We ran r²SCAN+SOC on a Si atom occupying a C lattice site (site 1 of 2) in C2 N5 Nb4 Ta3 (P3m1) (x_Si = 16.7%) and found that its density of states within about 0.4 eV of the Fermi level is 0.397 states/eV per atom.
We ran DFT (LDA) on a Cl atom occupying a N lattice site in Ga1 N1 (x_Cl = 12.5%) and found that its calculated widest gap near the Fermi level is 0.698 eV and its calculated gap between filled and empty levels is 0.000 eV. Experiment gives undoped Ga1 N1 (hexagonal, P63mc) a band gap of 3.44 eV (298 K).
We ran DFT-PBEsol on Er2 Mg1 (I4/mmm) and found that its lattice constant a is 3.629 Å, its lattice constant c is 13.20 Å, its density is 6.852 g/cm³, its mean distance to the nearest neighbour is 3.275 Å and its shortest distance between two atoms is 3.275 Å.
We ran DFT-r2SCAN on an In atom occupying a Pt lattice site (next to 5 Se and 1 Te) in ordered PtSe1.5Te0.5 (C2/m) (site fraction 1/12) and found that its density of states within about 0.4 eV of the Fermi level is 0.194 states/eV per atom.
When a neutral Zn interstitial in Cd2Zn4S3Se3 (P3m1) (48-atom cell) is calculated with DFT-HSE06, the calculated widest gap near the Fermi level is 0.463 eV, the calculated gap between filled and empty levels is 0.000 eV and the largest spin moment on one atom is 0.001 μB.
We ran DFT-r2SCAN on a neutral vacant Hf site (site 3 of 3) in C8 Hf3 Nb1 Ta4 (Cm) (48-atom simulation cell, with respect to the elemental phases) and found that its formation energy is 6.2 eV.
We ran DFT-HSE06 on the (110) surface of Ca3Co4Ga2 (C2/m) (7.6 Å film) and found that its density of states within about 0.2 eV of the Fermi level is 0.223 states/eV per atom, its spin polarisation near the Fermi level is 65.01 % and its largest spin moment on one atom is 2.064 μB.
When the (001) surface of HfNbSn (I4/mmm) (15.2 Å film) is calculated with PET-OMAD-S (machine-learned potential), the surface energy is 1.0 J/m².
We ran DFT-r2SCAN on a Cu atom occupying an Ir lattice site in Ir2 Si3 Ti3 (Cmcm) (site fraction 1/12) and found that its substitution energy is 1.4 eV.
When a neutral Bi vacancy in PbBiVO5 (P-1) (32-atom cell, from the pure elements) is calculated with DFT-HSE06, the formation energy is 6.6 eV.
When a neutral vacant Ta site in Cr1 S6 Ta2 (C2/m) (calculated in a cell of 36 atoms) is calculated with DFT-HSE06 (remark: doubtful: the average over energy may be far from the value at the Fermi level itself, and can even change the other way), the density of states within about 0.4 eV of the Fermi level is 0.019 states/eV per atom.
We ran DFT-r2SCAN on Pu1 Sb1 (Fm-3m) and found that its volume is 32 Å³ per atom. As measured, Pu1 Sb1 (Fm-3m) has a volume of 30.39 Å³/atom (diffraction).
When Fe3PtPd2Ni2 (Cm) is calculated with DFT-PBEsol, the density of states within about 0.4 eV of the Fermi level is 0.879 states/eV per atom, the spin polarisation near the Fermi level is -52.66 % and the largest spin moment on one atom is 3.032 μB.
We ran DFT-r2SCAN on the (100) surface of IrGeP (Pmn21) (10.1 Å film) and found that its surface energy is 1.7 J/m².
When a C atom occupying a B lattice site in B6 Hf1 V2 (P-31m) (site fraction 1/18) is calculated with DFT-PBEsol, the substitution energy is 1.9 eV.
We ran DFT-r2SCAN on a neutral H interstitial in Al2 Au1 Ti3 (P4/mmm) (calculated in a cell of 24 atoms) and found that its largest shift of a host atom is 0.134 Å.
We ran PET-OMat-S (machine-learned potential) on a Fe atom occupying a Mg lattice site in La2 Mg1 N2 (I4/mmm) (site fraction 1/5) and found that its substitution energy is 0.5 eV.
We ran DFT-HSE06 on the (101) surface of RhPt2Zn3 (P4/mmm) (11.4 Å film) and found that its calculated band gap is 0.0 eV.
We ran DFT-r2SCAN on an Au atom occupying a Nb lattice site in fergusonite LaNbO4 (site fraction 1/4) and found that its calculated widest gap near the Fermi level is 1.809 eV and its calculated gap between filled and empty levels is 1.809 eV. In the lab, LaNbO4 (C2/c) shows an optical gap of 4.35 eV (from a fit that allows for excitons, at an unstated temperature, by diffuse reflectance, on a powder).
We ran r²SCAN+SOC on MAX-phase Mo2GaC and found that its density of states within about 0.4 eV of the Fermi level is 0.551 states/eV per atom.
We ran N12 on Cu1 Mn2 Ni2 Pd1 (I4/mmm) and found that its magnetic moment is 1.4 μB per atom.
We ran HSE12+SOC on the (110) surface of Al2 As1 Bi1 (I-42d) (8.5 Å thick film) and found that its ionization energy is 5.1 eV.
When the (11-20) surface of BaCuSi (P-6m2) (12.3 Å film) is calculated with TM, the density of states within about 0.2 eV of the Fermi level is 0.839 states/eV per atom.
We ran HSEsol on the (11-20) surface of Cl6 Cs1 In1 Zn1 (P312) (12.9 Å thick film) and found that its ionization energy is 8.3 eV.